Simulation summary

HSE06@PBE gives ordered GaTe0.5Se0.5 in P-6m2 (-2% [1-100] uniaxial strain) a calculated band gap of 0.86 eV. Experimentally, GaTe0.5Se0.5 (alloy, monoclinic, C2/m) has a band gap of 1.8 eV (nanostructure, photoluminescence).

HSE06@PBE gives Ba2 I2 S1 in Ibam (-1.5% [010] uniaxial strain) a calculated band gap of 3.75 eV.

revPBE+D3(BJ) gives N2 O1 Si2 in Cmc21 (+1% (001) biaxial strain) a calculated band gap of 5.34 eV.

PBE0@PBE predicts that ordered Cd0.5Hg0.5S in P-4m2 (-2% [110] uniaxial strain) has a calculated band gap of 1.82 eV.

optB88-vdW gives ordered Hg0.5Zn0.5Se in P3m1 a calculated band gap of 0.00 eV.

LDA gives Ti4AlN3 MAX phase a calculated band gap of 0.00 eV. In experiments on it, the band gap is 0 eV (a metal, no gap).

r2SCAN predicts that Cd4Zn2SSe5 in P3m1 (-1.5% biaxial strain in the (0001) plane, other dimensions held) has a calculated band gap of 1.18 eV.

PBE predicts that Ge2 Ni1 Pt3 Si2 in Pm (+1.2% (001) biaxial strain) has a calculated band gap of 0.00 eV.

HSE06 gives brookite (TiO2) a calculated band gap of 3.79 eV. Measurements on it find a band gap of 3.1 eV (brookite).

HSE06@PBE predicts that ordered Sn0.75Si0.25C in P-43m (-0.75% (001) biaxial strain) has a calculated band gap of 2.33 eV.

PW91 gives a free-standing 2D crystal of Mo1 Nb1 S3 Se1 (biaxial strain ε∥ = -1%) a calculated band gap of 0.00 eV.

PBEsol predicts that Hf1 O8 Sn3 in P-42m (under an applied pressure of 6 GPa) has a calculated band gap of 1.93 eV.

LDA gives Cl2 Mn1 in C2/m a calculated band gap of 1.69 eV.

WC predicts that Br3 Cr1 in R-3 (-1.5% [1-100] uniaxial strain) has a calculated band gap of 1.28 eV. Measurements on unstrained Br3 Cr1 (R-3) find an optical gap of 1.48 eV (1.6 K, photoluminescence).

BLYP predicts that rock-salt LiCl has a calculated band gap of 6.16 eV. When LiCl (Fm-3m) is measured, the band gap is 9.4 eV.

GLLB-SC predicts that CsKH6SnO6 in R3 (+3% biaxial strain in the (0001) plane) has a calculated band gap of 6.87 eV.